Simulation summary

monoclinic ScInSi2O7 [C2, monoclinic]; HSEsol; calculated direct band gap 5.139 eV
tetragonal MnCr2O4 [I41md, tetragonal], (100) biaxial strain, ε = +1.5%; HSEsol; calculated direct band gap 3.833 eV; largest single-site spin moment (m_max) 4.467 μ_B [observed: unstrained MnCr2O4 (Fd-3m): band gap = 2.5 eV (single crystal, 10 K, optical conductivity onset from reflectivity)]
anti-Ruddlesden–Popper Ba4As2O [I4/mmm], +1.6% biaxial strain in the (100) plane; HSE06@PBE; calculated direct band gap 1.259 eV
Pb3CdSSe3 [R3m], -1% biaxial strain in the (0001) plane; hybrid DFT (HSE06); calculated direct band gap 0.919 eV